Calculated properties

wolframite nickel tungstate
functional: GGA-PBE
site-resolved spin magnetic moment of Ni: 1.50 Bohr magnetons
measured: ordered moment 2.25 μB (for Ni, by neutron diffraction, on a single crystal)

spinel trinickel tetrasulfide
functional: vdW-DF3-opt2
site-resolved spin magnetic moment of Ni: 0.00 Bohr magnetons

L21-Ni2TiAl
functional: vdW-DF-cx
site-resolved spin magnetic moment of Ni: 0.00 Bohr magnetons

inverse spinel NiFe2O4 (space group Imma)
functional: r²SCAN
site-resolved spin magnetic moment of Ni: 1.55 Bohr magnetons
site-resolved spin magnetic moment of Fe: 3.82 Bohr magnetons
measured: NiFe2O4 (inverse spinel, Fd-3m): ordered moment 2.22 μB (for Ni, octahedral B site, neutron diffraction), ordered moment 4.73 μB (for Fe, octahedral B site, neutron diffraction)